Computed values

YbRhIn5 (space group P4/mmm), La substituting for Yb, 1 in 4; optPBE-vdW (remark: doubtful); density of states within about 0.4 eV of the Fermi level 0.396 states/eV per atom
Au2Pd3Sr (space group P6/mmm, #191), substitutional lanthanum impurity at the strontium site (La_{Sr}), 1 in 6; TM; density of states within about 0.4 eV of the Fermi level 0.555 states/eV per atom
GaRh2Ta (space group P4/mmm, #123), neutral vacant gallium site (Vac_{Ga}), 32-atom cell; DFT-PBEsol; density of states within about 0.4 eV of the Fermi level 0.568 states/eV per atom
BaPdSi2Sn (space group I4mm, #107), neutral palladium-on-silicon antisite defect (Pd_{Si}), 25-atom cell; DFT-PBEsol; density of states within about 0.4 eV of the Fermi level 0.375 states/eV per atom
V3W (space group P4/mmm, #123), neutral vanadium-on-tungsten antisite defect, 32-atom cell; optB88-vdW; density of states within about 0.4 eV of the Fermi level 1.386 states/eV per atom
ordered SrPt2Ga0.5Al1.5 (space group P-4m2, #115); DFT-HSE06; density of states within about 0.4 eV of the Fermi level 0.377 states/eV per atom
B4Cr2VW3 (space group C2, #5); DFT-HSE06; density of states within about 0.4 eV of the Fermi level 0.335 states/eV per atom
BRh2RuSc (space group P4/mmm, #123); DFT-HSE06; density of states within about 0.4 eV of the Fermi level 0.377 states/eV per atom
Nb4WSi3 (space group I4/mcm); DFT-PBEsol; density of states within about 0.4 eV of the Fermi level 0.564 states/eV per atom; shear modulus (Hill average) 120.4 GPa; Young's modulus (Hill average) 305.9 GPa; elastic constant C11 412.7 GPa; elastic constant C12 148.4 GPa; elastic constant C13 118.6 GPa
ordered MoVS3.5Te0.5 (space group P3m1, #156); HSE06+D3(BJ); density of states within about 0.4 eV of the Fermi level 0.086 states/eV per atom; spin polarisation near the Fermi level 32.52 %; largest spin moment on one atom 1.162 μB
L21 AlNbRu2; MN12-SX; density of states within about 0.4 eV of the Fermi level 0.018 states/eV per atom
GaAl4P4Sb (space group Cm), neutral P vacancy (site 2 of 4), 30-atom cell; DFT-PBEsol; density of states within about 0.4 eV of the Fermi level 0.150 states/eV per atom
In2Lu2OSc2 (space group Fmmm, #69); vdW-DF-C09; density of states within about 0.4 eV of the Fermi level 0.514 states/eV per atom
Ag7AuAlGeSb (space group Cm); DFT (LDA); density of states within about 0.4 eV of the Fermi level 0.323 states/eV per atom
AlIn5 (space group Fmmm, #69); DFT-PBEsol; density of states within about 0.4 eV of the Fermi level 0.455 states/eV per atom
YScPt2Ag2 (space group Pm); DFT-r2SCAN; density of states within about 0.4 eV of the Fermi level 0.470 states/eV per atom; energy of mixing from YPtAg and ScPtAg in the Cmcm structure 19.43 meV/atom
Ba2Nb5O9 (space group P4/mmm, #123), substitutional potassium impurity at the barium site (K_{Ba}), 1 in 4; DFT-PBEsol; density of states within about 0.4 eV of the Fermi level 0.220 states/eV per atom
Hf6O (space group C2/m, #12), substitutional sulfur impurity at the oxygen site (S_{O}), 1 in 4; MGGAC; density of states within about 0.4 eV of the Fermi level 0.495 states/eV per atom
Pt2ScZn (space group I4/mmm, #139); DFT-PBEsol; density of states within about 0.4 eV of the Fermi level 0.309 states/eV per atom
In3PdSc4 (space group P4/mmm, #123); DFT-r2SCAN; density of states within about 0.4 eV of the Fermi level 0.700 states/eV per atom
B4MoTi (space group P6/mmm, #191), neutral vacant molybdenum site (Vac_{Mo}), 24-atom cell; r²SCAN-L; density of states within about 0.4 eV of the Fermi level 0.300 states/eV per atom
HfAu2In (space group Fm-3m); DFT-HSE06; density of states within about 0.4 eV of the Fermi level 0.253 states/eV per atom
Ir4Ni4Pd (space group I4/mmm, #139); DFT-PBEsol; density of states within about 0.4 eV of the Fermi level 1.476 states/eV per atom; spin polarisation near the Fermi level -6.76 %; largest spin moment on one atom 0.338 μB; energy of mixing from Ir4Ni5 and Ir4Pd5 in the I4/mmm structure 40.18 meV/atom
FeB (space group Cmcm); DFT-r2SCAN; density of states within about 0.4 eV of the Fermi level 0.476 states/eV per atom; spin polarisation near the Fermi level -48.74 %; largest spin moment on one atom 2.050 μB; vs experimental value: FeB (Pnma): ordered moment = 1.1 μB (for Fe, 4 K, magnetisation)